First-principles data

compound & symmetry & case & theory & remark & result & expt. \\
\hline
Li4BaP2 & R-3m & - & mBJ & - & electron effective mass 0.54 m0 & - \\
SnPb$_{3}$F$_{4}$Br$_{4}$ & Cm & +1.6% axial strain in the [010] direction & rVV10 & - & energy relative to the unstrained structure 1.085 meV atom⁻¹; tension-positive uniaxial stress 0.808 GPa & - \\
MgTlBiCl6 & P312 & -2.4% biaxial strain in the (11-20) plane & DFT-r2SCAN & - & min. optical phonon freq. at Γ (imag. as negative) 19.21 cm⁻¹; average high-frequency dielectric constant 3.342; mean long-wavelength refractive index 1.828 & - \\
ScMnNiPt & F-43m & - & DFT-HSE06 & - & calculated electronic band gap 0.00 eV & - \\
V$_{2}$ZnCu & P4mm & - & PET-MAD-S 1.6 (machine-learned potential) & - & cell volume per atom 13.1 Å³/atom & - \\
ferroelectric sodium nitrite & - & - & SevenNet-0 (machine-learned potential) & - & cell volume per atom 13.8 Å³/atom & volume 13.00 Å³/atom (30 K, diffraction) \\
TaNbGe & Fmmm & -1% axial strain in the [001] direction & DFT-HSE06 & - & DOS within ~0.2 eV of E$_{F}$ 0.462 states/eV per atom; energy relative to the unstrained structure 1.562 meV atom⁻¹; tension-positive uniaxial stress -2.841 GPa & - \\
V$_{3}$SnN & Pm$\bar{3}$m & - & DFT (LDA) & - & DOS within ~0.2 eV of E$_{F}$ 1.102 states/eV per atom & - \\
CsCdClBr$_{2}$ & P2$_{1}$/m & - & DFT-PBEsol & - & static dielectric constant ε$_{0}$ 8.3 & - \\
Ga2Al2PSbAs2 & Fmm2 & - & DFT-HSE06 & - & electron effective mass 0.15 m0 & - \\
MgCd$_{2}$ZnTe$_{4}$ & Cm & - & DFT-r2SCAN & - & harmonic mean of the directional hole effective masses 0.329 m0; highest zone-center phonon frequency of the computed cell 264.7 cm⁻¹; energy of mixing ΔE$_{mix}$ (reference states: Cd$_{3}$ZnTe$_{4}$ and Mg$_{3}$ZnTe$_{4}$, both in space group Cm) 0.523 meV atom⁻¹ & - \\
CdPbC$_{4}$N$_{4}$S$_{4}$ & C2 & - & DFT-r2SCAN & doubtful: it relaxed to a cell whose proportions differ from the given one's by over 8% & cell volume per atom 20.2 Å³/atom & - \\